According to DFT-PBE, ordered Sn$_{0.5}$Si$_{0.5}$O$_{2}$ (P$\bar{4}$2$_{1}$m) has a theoretical minimum direct band gap of 1.868 eV.
According to DFT-PBEsol, ordered AlP$_{0.75}$As$_{0.25}$ (R3m) has a theoretical minimum direct band gap of 2.119 eV.
At the DFT-HSE06 level, ZnSiO3 (Pmn21) shows a theoretical minimum direct band gap of 4.440 eV.
According to PBE0@PBE, In$_{2}$Ga$_{2}$SSe$_{3}$ (P3m1) (biaxially strained by -2% in the (0001) plane) has a theoretical minimum direct band gap of 2.191 eV.
According to LAK, zinc blende GaN has a theoretical minimum direct band gap of 2.326 eV. Measurements on it find a band gap of 3.23 eV (cubic, 300 K).
According to DFT-PBE, CuBiO$_{2}$ (P3m1) (pressurized to 4 GPa) has a theoretical minimum direct band gap of 0.974 eV.
According to GW (G₀W₀@PBE), LuTaO$_{4}$ (P$\bar{4}$m2) (pressurized to 4 GPa) (remark: doubtful: the step to a band edge, which was taken from another method's bands, may not hold here) has a theoretical minimum direct band gap of 2.454 eV.
According to DFT (LDA), BeCd$_{3}$O$_{4}$ (Cm) has a theoretical minimum direct band gap of 0.172 eV.
According to DFT-PBEsol, BaSc2ZrO6 (P4/mmm) (on the lattice of BaAl2ZrO6) has a theoretical minimum direct band gap of 1.143 eV.
According to GW (G₀W₀@PBE), cinnabar HgTe (P3121) (on the lattice of CdTe) has a theoretical minimum direct band gap of 0.872 eV. When unstrained HgTe (F-43m) is measured, the band gap is 0.0 eV (300 K).
According to DFT-PBEsol, In$_{2}$GaAlO$_{6}$ (P$\bar{6}$m2) has a theoretical minimum direct band gap of 2.107 eV.
According to DFT-PBEsol, LuGaO$_{3}$ (Cm) has a theoretical minimum direct band gap of 2.689 eV.
At the HSE06@PBE level, NaAlAsI (Fmmm) (biaxially strained by +1% in the (010) plane) shows a theoretical minimum direct band gap of 2.027 eV.
At the HSE06@PBE level, an ultrathin sheet of Sn$_{2}$SO (biaxial in-plane strain ε = -1%) shows a theoretical minimum direct band gap of 2.052 eV.
According to HSE03, SnO$_{2}$ (P4$_{2}$/nmc) has a theoretical minimum direct band gap of 2.394 eV. As measured, SnO2 (P42/mnm) has a band gap of 3.5 eV (approximate).
According to GLLB-SC, a sheet of InGaTe2 has a theoretical minimum direct band gap of 2.227 eV.
According to DFT-HSE06, 2H-ScCuO2 (P63/mmc) (-0.8% biaxial strain in the (0001) plane) (remark: doubtful: the step to a band edge, which was taken from another method's bands, may not hold here) has a theoretical minimum direct band gap of 3.861 eV. Measurements on unstrained ScCuO2 (3-layer polytype, R-3m) find an optical gap of 3.88 eV (powder, UV-vis absorption spectra).
At the HSE06@PBE level, Sn3GeO4 (Cm) shows a theoretical minimum direct band gap of 2.579 eV.
At the PBE0@PBE level, InAlAsP (Pmm2) (uniaxially strained by +2% along [100], zero transverse strain) shows a theoretical minimum direct band gap of 2.183 eV.
At the DFT-HSE06 level, YSc$_{4}$N$_{5}$ (I4/m) (biaxially strained by -1% in the (110) plane) shows a theoretical minimum direct band gap of 1.513 eV.
According to PBE0@PBE, WMoSe4 (P-6m2) (-0.8% biaxial strain in the (0001) plane) has a theoretical minimum direct band gap of 2.743 eV. In the lab, unstrained WMoSe4 (alloy, P63/mmc) shows a smallest direct gap of 1.56 eV (optical absorption at room temperature).
At the optB86b-vdW level, Li$_{2}$TaNbO$_{6}$ (R3) (biaxially strained by +1.5% in the (0001) plane) shows a theoretical minimum direct band gap of 3.503 eV.
At the DFT-PBE level, Mg$_{2}$GeSiO$_{6}$ (R3) shows a theoretical minimum direct band gap of 4.772 eV.
According to GLLB-SC, SiGe (P3m1) has a theoretical minimum direct band gap of 1.471 eV.